Compound, Space group, System, Method, Remark, Result, measured
Ba₂MnB₂O₆, "C2/m, monoclinic", in the ferromagnetic phase, SCAN, -, calculated band-gap energy 3.0 eV, -
SrCuSeF, "P4/nmm, tetragonal", in the SrCuSF lattice, PBEsol, -, mean nearest-neighbour distance 2.431 Å; average distance from the Se site to its 4 nearest neighbors 2.450 Å, -
magnesium iridium cobalt carbide (MgIr₂CoC), "P4/mmm, tetragonal", -, MS-B86bl, -, density of states within about 0.2 eV of the Fermi energy 0.309 states/eV per atom; spin polarisation in the vicinity of the Fermi level -45.92 %; maximum atom-resolved spin moment 1.517 μ_B, -
Cs₄Ge₂Cl₄IBr₃, "Amm2, orthorhombic", -, rSCAN, doubtful, optical extinction coefficient at a wavelength of 193 nm 0.638, -
B2 IrAl, -, under 12 GPa pressure, MACE-MPA-0 (machine-learned potential), -, cell volume per atom 13 Å3/atom, -
calcium tantalum oxide (Ca₂Ta₃O₈), "C2/m, monoclinic", -, LDA, -, cell volume per atom 13 Å3/atom, -
titanium tantalum nickel silicide (TiTaNiSi₃), "Amm2, orthorhombic", -, LDA, -, density of states within about 0.2 eV of the Fermi energy 0.596 states/eV per atom, -
W₃TaS₂Se₄Te₂, "P3m1, trigonal", P3m1 atomic arrangement with 4% mixed pairs, rev-vdW-DF2, -, enthalpy of formation -0.6 eV per atom, -
Rb2MgF2I2, I4/mmm, -, SevenNet-0 (machine-learned potential), -, lowest optical phonon frequency at Γ (imaginary shown as negative) -136.3 cm-1, -
intermetallic RuCo₂CuAl₄, "I4/mmm, tetragonal", -, MS-PBEl, -, density of states within about 0.2 eV of the Fermi energy 0.292 states/eV per atom, -
scandium gallium carbide (ScGa₃C₃), "P6₃/mmc, hexagonal", -, r²SCAN, without LO-TO splitting, highest-frequency Γ mode without LO–TO splitting 700 cm-1, -
scheelite-type barium molybdate, "I4₁/a, tetragonal", -1.5% isotropic strain within the (001) plane, r²SCAN, -, "strain energy Es 2.895 meV/atom; average in-plane normal stress (+ tensile, − compressive) -1.701 GPa", -
corundum-type indium sesquioxide, "R3̄c, rhombohedral", shear strain of +2.25% between the [11̄00] and [112̄0] directions, PET-MAD-S 1.6 (machine-learned potential), -, strain energy Es 1.390 meV/atom; shear stress τ 1.573 GPa, -
Cs₂SiH₆, "Fm3̄m, cubic", -, HSE06, -, calculated band-gap energy 3.4 eV, -
intermetallic Cr₃Fe₅, "Cmmm, orthorhombic", "(001) in-plane biaxial strain of +2%, no out-of-plane cell relaxation", mBEEF, doubtful, density of states within about 0.2 eV of the Fermi energy 0.753 states/eV per atom; spin polarisation in the vicinity of the Fermi level -36.99 %; maximum atom-resolved spin moment 2.813 μ_B, -
intermetallic Cu₅Zn₄Pb, "P4/mmm, tetragonal", -, BEEF-vdW, -, density of states within about 0.2 eV of the Fermi energy 0.285 states/eV per atom, -
intermetallic Nb₂Ti₃Mo₄, "P3̄m1, trigonal", -, TASK, -, density of states within about 0.2 eV of the Fermi energy 0.954 states/eV per atom, -
Al4B2N2As3P, P1, at 5 GPa, r2SCAN+D3(BJ), -, calculated minimum vertical band gap 0.451 eV, -
SnPt₄S₃Se₇, "P3m1, trigonal", -2.25% isotropic strain within the (0001) plane, HSE06+D3, -, a 3.591 Å; c 28.35 Å; density 8.120 g/cc; mean nearest-neighbour distance 2.474 Å; minimum first-shell coordination distance d_min of Sn 2.638 Å; largest Sn–ligand distance in the first coordination shell 2.647 Å, -
intermetallic Hf₄TiV, "Amm2, orthorhombic", -, HSE06, doubtful: it includes the strain energy of another functional's geometry, enthalpy of formation 0.0 eV per atom, -
NiMoO4, Cmcm, spins 90° spiral, PBEsol, -, maximum atom-resolved spin moment 1.486 μ_B; energy measured from the state obtained with initially parallel spins -15.91 meV per Ni atom, "NiMoO4 (C2/m): ordered moment 1.62 μB (for Ni, 1.5 K, neutron powder diffraction)"
intermetallic Ta₈W, "I4/mmm, tetragonal", shear strain of +5.4% between the [100] and [001] directions, MS-PBEl, -, density of states within about 0.2 eV of the Fermi energy 1.212 states/eV per atom, -
BaSeI, Immm, -, HLE16, -, calculated band-gap energy 2.7 eV, -
Ti₄PbSiC₂, "P6̄m2, hexagonal", -, PET-OMAD-S (machine-learned potential), -, cell volume per atom 14 Å3/atom, -